Calculated properties

1. C6H10INO2 (P-1): r2SCAN+D3(BJ) calculated lowest direct bandgap 4.015 eV
2. Sr2CaBr6 (C2/m), +1.5% uniaxial strain along [001]: rev-vdW-DF2 calculated lowest direct bandgap 4.125 eV
3. Mo$_7$Ru (Im-3m, no. 229): r2SCAN meta-GGA Voigt-Reuss-Hill Poisson ratio ν$_{VRH}$ 0.320, longitudinal acoustic velocity (polycrystalline average) 6.412 km/s, v$_t$ (polycrystal) 3.296 km/s, Debye characteristic temperature from elastic data 441.2 K
4. Fe$_5$Pt$_4$Ni (Pmmm, no. 47), under biaxial strain of +3.6% in the (001) plane: r2SCAN meta-GGA D(E) averaged from about 0.2 eV below to about 0.2 eV above E$_F$ 0.633 states/eV per atom, DOS spin polarization near E$_F$ -56.13 %, maximum atom-resolved spin moment 3.335 μ_B, strain energy 38.83 meV atom⁻¹, half-trace of the in-plane stress tensor (compression negative) 12.26 GPa
5. FeCo$_3$Ge (Cmcm, no. 63): DFT (PBEsol) (remark: without LO-TO splitting) maximum zone-center phonon frequency (no LO-TO splitting) 300 cm^-1
6. Ba2TlO3F (P4/nmm), on the lattice of Ba2InO3F: PBE0 calculated band-gap energy 2.1 eV
7. C$_7$H$_4$Br$_2$Se (P2$_1$/m, no. 11): DD-RSH-CAM calculated lowest direct bandgap 2.595 eV
8. MgZnSnO4 (Cm): MACE-MPA-0+D3(BJ) (machine-learned potential) volume per atom 13 Å3/atom
9. ordered CdS$_{0.8}$Se$_{0.2}$ (R3m, no. 160), under biaxial strain of +1% in the (0001) plane: DFT (PBEsol) directionally averaged hole effective mass (harmonic mean) 0.288 m_0, strain energy 1.267 meV atom⁻¹, half-trace of the in-plane stress tensor (compression negative) 0.959 GPa
10. Zn$_2$LaSi$_2$ (P4/mmm, no. 123), with the lattice vectors of Mg$_2$LaSi$_2$: DFT (PBEsol) D(E) averaged from about 0.2 eV below to about 0.2 eV above E$_F$ 0.348 states/eV per atom
11. BeZn2SeTe2 (P3m1): r2SCAN meta-GGA conduction-band effective mass 0.16 m_0
12. FeP$_4$ (iron tetraphosphide) (C222$_1$, no. 20): WC calculated lowest direct bandgap 1.102 eV [measured: FeP4 (monoclinic, P21/c): band gap = 0.32 eV (300 K, thermal gap, twice the resistivity activation energy, resistivity vs temperature)]
13. Ge6Se5Te (C2/m), +3% uniaxial strain along [100]: r2SCAN meta-GGA (remark: doubtful: the cells may differ in a second way, such as a distortion that only some of them made, so their differences needn't come from the stated change) strain energy 4.537 meV atom⁻¹, uniaxial stress (+ tensile, − compressive) 1.159 GPa
14. Y2Ga4AlInN8 (Amm2): r2SCAN50 absorption edge at α = 10 μm⁻¹ 5.558 eV, reflectivity R(λ = 589 nm) 12.88 %, refractive index at 589 nm 2.120, imaginary refractive index (589 nm) 0.000, refractive index at 193 nm 2.597, imaginary refractive index (193 nm) 0.274
15. FeCuGa$_2$ (P4/mmm, no. 123), uniaxially strained by -1.2% along [001]: DFT-LDA (remark: doubtful: it relaxed to a cell whose proportions differ from the given one's by over 8%) calculated band-gap energy 0.0 eV
16. ordered Zn$_{0.6}$Hg$_{0.4}$S$_{0.8}$Te$_{0.2}$ (Imm2, no. 44), +1.6% biaxial strain parallel to (001), zero out-of-plane strain: r2SCAN meta-GGA nearest-neighbor distance averaged over all atoms 2.457 Å, shortest Te–X distance (X in the first shell) 2.622 Å, longest Te bond length in the first coordination shell 2.808 Å
17. Sr$_3$MoO$_6$ (C2/m, no. 12), at 10 GPa: mBEEF absorption edge at α = 10 μm⁻¹ 3.398 eV, reflectivity R(λ = 589 nm) 15.42 %, refractive index at 589 nm 2.293, imaginary refractive index (589 nm) 0.000, refractive index at 193 nm 1.697, imaginary refractive index (193 nm) 0.041
18. ordered PbHg$_3$Se$_2$Te$_{1.5}$S$_{0.5}$ (Fmm2, no. 42), with the lattice vectors of Pb$_2$Cd$_6$Se$_4$Te$_3$S: r2SCAN meta-GGA conduction-band effective mass 0.22 m_0
19. Ge$_2$Te$_5$ (C2/m, no. 12), under +1.8% shear between [100] and [010]: SCAN calculated band-gap energy 0.4 eV
20. ordered Si$_{0.5}$Ge$_{0.5}$ (P-3m1, no. 164): DFT (PBEsol) (remark: without LO-TO splitting) maximum zone-center phonon frequency (no LO-TO splitting) 472 cm^-1 [measured: Si0.5Ge0.5 (diamond-type random alloy, Fd-3m): highest zone-centre phonon = 490 cm⁻¹ (film, 300 K, Raman scattering)]
21. PtSSe (P3m1, no. 156), at 1.5 GPa: r2SCAN+D3(BJ) volume change -4.771 %
22. ordered Hf$_{0.25}$Ti$_{0.75}$Se$_2$ (C2/m, no. 12): r2SCAN meta-GGA formation enthalpy -1.2 eV per atom
23. BaCuSF (P4/nmm): DFT (PBEsol) volume per atom 18 Å3/atom
24. CaMg$_2$Pt (Cmcm, no. 63): SevenNet-l3i5 (machine-learned potential) polycrystalline shear modulus in the Voigt-Reuss-Hill approximation 16.14 GPa, aggregate Young's modulus Y (VRH) 43.10 GPa, Voigt-Reuss-Hill Poisson ratio ν$_{VRH}$ 0.335, longitudinal acoustic velocity (polycrystalline average) 3.566 km/s, v$_t$ (polycrystal) 1.775 km/s, Debye characteristic temperature from elastic data 208.5 K